First-principles data

Compound, Symmetry, Case, Functional, Result, experiment
rhombohedral LaLu2N3, "R-3m, #166", -, "PET-MAD, harmonic, on a structure that the potential relaxed and DFT didn't", "lowest optical phonon at Γ (negative if imaginary) by a learned potential 56 cm⁻¹; highest phonon at Γ without the LO shift by a learned potential 576 cm⁻¹; lowest phonon among the waves that double the cell (negative if imaginary) by a learned potential 26 cm⁻¹; most imaginary phonon (negative, or 0 if there is none) by a learned potential 0 cm⁻¹; top of the phonon spectrum by a learned potential 576 cm⁻¹; mean phonon frequency by a learned potential 274 cm⁻¹", -
Ca4NiO5, R-3m, -, "PET-OMat, harmonic, on a structure that the potential relaxed and DFT didn't", "lowest optical phonon at Γ (negative if imaginary) by a learned potential 98 cm⁻¹; highest phonon at Γ without the LO shift by a learned potential 552 cm⁻¹; lowest phonon among the waves that double the cell (negative if imaginary) by a learned potential 53 cm⁻¹; most imaginary phonon (negative, or 0 if there is none) by a learned potential 0 cm⁻¹; top of the phonon spectrum by a learned potential 552 cm⁻¹; mean phonon frequency by a learned potential 283 cm⁻¹", -
monoclinic Bi2GeSe5, "P21/c, #14", -, "PET-MAD, harmonic, on a structure that the potential relaxed and DFT didn't", "lowest optical phonon at Γ (negative if imaginary) by a learned potential 12 cm⁻¹; highest phonon at Γ without the LO shift by a learned potential 318 cm⁻¹; lowest phonon among the waves that double the cell (negative if imaginary) by a learned potential 6 cm⁻¹; most imaginary phonon (negative, or 0 if there is none) by a learned potential 0 cm⁻¹; top of the phonon spectrum by a learned potential 318 cm⁻¹; mean phonon frequency by a learned potential 118 cm⁻¹", -
orthorhombic NbIn5Al, "Pmm2, #25", -, "PET-MAD, harmonic, on a structure that the potential relaxed and DFT didn't", "lowest optical phonon at Γ (negative if imaginary) by a learned potential -10 cm⁻¹; highest phonon at Γ without the LO shift by a learned potential 335 cm⁻¹; lowest phonon among the waves that double the cell (negative if imaginary) by a learned potential -10 cm⁻¹; most imaginary phonon (negative, or 0 if there is none) by a learned potential -10 cm⁻¹; top of the phonon spectrum by a learned potential 339 cm⁻¹", -
trigonal YCuTeS, "P3m1, #156", element: Cu, "a learned potential, harmonic, on a structure that the potential relaxed and DFT didn't", "lowest optical phonon at Γ (negative if imaginary) by a learned potential 83 cm⁻¹; highest phonon at Γ without the LO shift by a learned potential 303 cm⁻¹; lowest phonon among the waves that double the cell (negative if imaginary) by a learned potential 30 cm⁻¹; most imaginary phonon (negative, or 0 if there is none) by a learned potential 0 cm⁻¹; top of the phonon spectrum by a learned potential 329 cm⁻¹; mean phonon frequency by a learned potential 151 cm⁻¹", -
hexagonal Co2NbSi, "P63/mmc, #194", -, "PET-MAD, harmonic, on a structure that the potential relaxed and DFT didn't", "lowest optical phonon at Γ (negative if imaginary) by a learned potential 133 cm⁻¹; highest phonon at Γ without the LO shift by a learned potential 396 cm⁻¹; lowest phonon among the waves that double the cell (negative if imaginary) by a learned potential 73 cm⁻¹; most imaginary phonon (negative, or 0 if there is none) by a learned potential 0 cm⁻¹; top of the phonon spectrum by a learned potential 404 cm⁻¹; mean phonon frequency by a learned potential 235 cm⁻¹", -
monoclinic CuGaAl2O5, "P21/m, #11", -, "PET-MAD, harmonic, on a structure that the potential relaxed and DFT didn't", "lowest optical phonon at Γ (negative if imaginary) by a learned potential 34 cm⁻¹; highest phonon at Γ without the LO shift by a learned potential 852 cm⁻¹; lowest phonon among the waves that double the cell (negative if imaginary) by a learned potential 17 cm⁻¹; most imaginary phonon (negative, or 0 if there is none) by a learned potential 0 cm⁻¹; top of the phonon spectrum by a learned potential 852 cm⁻¹; mean phonon frequency by a learned potential 428 cm⁻¹", -
tetragonal BaVC, "P4/nmm, #129", -, "PET-OMat, harmonic, on a structure that the potential relaxed and DFT didn't", "lowest optical phonon at Γ (negative if imaginary) by a learned potential 4 cm⁻¹; highest phonon at Γ without the LO shift by a learned potential 702 cm⁻¹; lowest phonon among the waves that double the cell (negative if imaginary) by a learned potential 2 cm⁻¹; most imaginary phonon (negative, or 0 if there is none) by a learned potential 0 cm⁻¹; top of the phonon spectrum by a learned potential 756 cm⁻¹; mean phonon frequency by a learned potential 304 cm⁻¹", -
monoclinic hafnium(IV) oxide, "P21/m, #11", -, "PET-MAD, harmonic, on a structure that the potential relaxed and DFT didn't", "lowest optical phonon at Γ (negative if imaginary) by a learned potential 122 cm⁻¹; highest phonon at Γ without the LO shift by a learned potential 663 cm⁻¹; lowest phonon among the waves that double the cell (negative if imaginary) by a learned potential 53 cm⁻¹; most imaginary phonon (negative, or 0 if there is none) by a learned potential 0 cm⁻¹; top of the phonon spectrum by a learned potential 742 cm⁻¹; mean phonon frequency by a learned potential 374 cm⁻¹", HfO2 (P21/c): highest zone-centre phonon = 773 cm⁻¹ (Raman scattering)
monoclinic MgAuInSe2, "P21/m, #11", -, "PET-MAD, harmonic, on a structure that the potential relaxed and DFT didn't", "lowest optical phonon at Γ (negative if imaginary) by a learned potential -12 cm⁻¹; highest phonon at Γ without the LO shift by a learned potential 324 cm⁻¹; lowest phonon among the waves that double the cell (negative if imaginary) by a learned potential -12 cm⁻¹; most imaginary phonon (negative, or 0 if there is none) by a learned potential -12 cm⁻¹; top of the phonon spectrum by a learned potential 324 cm⁻¹", -
orthorhombic HgGa2S2, "Pnnm, #58", -, "PET-MAD, harmonic, on a structure that the potential relaxed and DFT didn't", "lowest optical phonon at Γ (negative if imaginary) by a learned potential 35 cm⁻¹; highest phonon at Γ without the LO shift by a learned potential 348 cm⁻¹; lowest phonon among the waves that double the cell (negative if imaginary) by a learned potential 19 cm⁻¹; most imaginary phonon (negative, or 0 if there is none) by a learned potential 0 cm⁻¹; top of the phonon spectrum by a learned potential 348 cm⁻¹; mean phonon frequency by a learned potential 181 cm⁻¹", -
orthorhombic CoTiW2S6, "Pmmn, #59", -, "PET-OMat, harmonic, on a structure that the potential relaxed and DFT didn't", "lowest optical phonon at Γ (negative if imaginary) by a learned potential 24 cm⁻¹; highest phonon at Γ without the LO shift by a learned potential 427 cm⁻¹; lowest phonon among the waves that double the cell (negative if imaginary) by a learned potential 10 cm⁻¹; most imaginary phonon (negative, or 0 if there is none) by a learned potential 0 cm⁻¹; top of the phonon spectrum by a learned potential 427 cm⁻¹; mean phonon frequency by a learned potential 259 cm⁻¹", -
rhombohedral ScFe, "R-3m, #166", -, "PET-OMat, harmonic, on a structure that the potential relaxed and DFT didn't", lowest optical phonon at Γ (negative if imaginary) by a learned potential 17 cm⁻¹; highest phonon at Γ without the LO shift by a learned potential 326 cm⁻¹; lowest phonon among the waves that double the cell (negative if imaginary) by a learned potential 7 cm⁻¹; top of the phonon spectrum by a learned potential 326 cm⁻¹, -
InGa3S6, P-31m, -, "PET-MAD, harmonic, on a structure that the potential relaxed and DFT didn't", "lowest optical phonon at Γ (negative if imaginary) by a learned potential 40 cm⁻¹; highest phonon at Γ without the LO shift by a learned potential 444 cm⁻¹; lowest phonon among the waves that double the cell (negative if imaginary) by a learned potential 15 cm⁻¹; most imaginary phonon (negative, or 0 if there is none) by a learned potential 0 cm⁻¹; top of the phonon spectrum by a learned potential 451 cm⁻¹; mean phonon frequency by a learned potential 214 cm⁻¹", -
monoclinic Al2C, "P21/c, #14", -, "PET-MAD, harmonic, on a structure that the potential relaxed and DFT didn't", "lowest optical phonon at Γ (negative if imaginary) by a learned potential 33 cm⁻¹; highest phonon at Γ without the LO shift by a learned potential 876 cm⁻¹; lowest phonon among the waves that double the cell (negative if imaginary) by a learned potential -23 cm⁻¹; most imaginary phonon (negative, or 0 if there is none) by a learned potential -23 cm⁻¹; top of the phonon spectrum by a learned potential 876 cm⁻¹", -
triclinic Au5SbS4, "P-1, #2", -, "PET-MAD, harmonic, on a structure that the potential relaxed and DFT didn't", "lowest optical phonon at Γ (negative if imaginary) by a learned potential 14 cm⁻¹; highest phonon at Γ without the LO shift by a learned potential 390 cm⁻¹; lowest phonon among the waves that double the cell (negative if imaginary) by a learned potential 8 cm⁻¹; most imaginary phonon (negative, or 0 if there is none) by a learned potential 0 cm⁻¹; top of the phonon spectrum by a learned potential 391 cm⁻¹; mean phonon frequency by a learned potential 160 cm⁻¹", -